First-principles data

Compound, Space group, Functional, Bulk modulus [GPa], experiment
La2CuAl, P2_1/m, r²SCAN, 51, -
Sr4Cu2O7, C2/m, r²SCAN, 109, -
ordered CdTe0.8Se0.2, P3m1, r²SCAN, 42, -
TiNbN2, P6_3/mmc, r²SCAN, 306, -
NaBi, P4/mmm, r²SCAN+rVV10, 34, -
SrCu2Zn3, P6/mmm, r²SCAN, 75, -
β-nickel monoaluminide, -, r²SCAN, 178, bulk modulus 158 GPa
InClF2, P4_2/mnm, r²SCAN+rVV10, 45, -
Ce2Ni2Zn, Immm, r²SCAN+rVV10, 79, -
Pt2Te3, R-3m, r²SCAN+rVV10, 64, -
HfZr2Se6, P-3m1, r²SCAN+rVV10, 35, -
ScFeSi, Pnma, r²SCAN, 111, -
B6P, R-3m, r²SCAN+rVV10, 209, "bulk modulus 192 GPa (rhombohedral, alpha-boron related, powder, 300 K, synchrotron X-ray diffraction in diamond anvil cell)"
YMg3Ni, P21/m, r²SCAN+rVV10, 54, -
Sc7InCr8Te8O48, P-1, r²SCAN+U, 178, -
Nb2WSe2S4, Cm, r²SCAN+D4, 49, -
Ga8Te12Se3, C2/c, r²SCAN+rVV10, 28, -
CaMn2O4, Pbcm, r²SCAN, 125, -
ZrNb2Fe9, P3m1, r²SCAN, 159, -
pseudobrookite-type magnesium dititanate, -, r²SCAN, 178, "bulk modulus 158 GPa (karrooite, pseudobrookite type, disordered cations, isothermal, K' fixed at 4, high-pressure X-ray diffraction)"
Sr2Rh2Sb, C2/c, r²SCAN+rVV10, 73, -
La5Ru19P12, P-62m, r²SCAN, 207, -
Gd3Y13O24, P1, r²SCAN, 147, -
Cu2InO4, C2/m, r²SCAN, 117, -
Ti2ZnN, P63/mmc, LDA, 164, -
Ca2Hf7O16, R-3, r²SCAN, 195, -
Ba2SrUO6, P21/c, r²SCAN, 98, -
Na4HgSe3, Cc, r²SCAN+rVV10, 21, -
AlVO3, R3c, r²SCAN+U, 233, -
Y3Ir, Pnma, r²SCAN, 63, -
Na2BaSi4, Ima2, r²SCAN+rVV10, 30, -
V3Cr4, R3m, r²SCAN, 129, -